CoNiSi4 (P4/mmm), (101) surface, 12.3 Å film; PET-MAD-S 1.6 (machine-learned potential); surface energy: 1.5 J/m²
(001) TiO$_{2}$ surface (Pnma), 9.0 Å film; DFT-PBEsol; ionization potential: 6.7 eV [expt.: TiO2 (P42/mnm): ionisation energy 7.57 eV (single crystal, (001) face, UPS work function plus XPS valence-band edge)]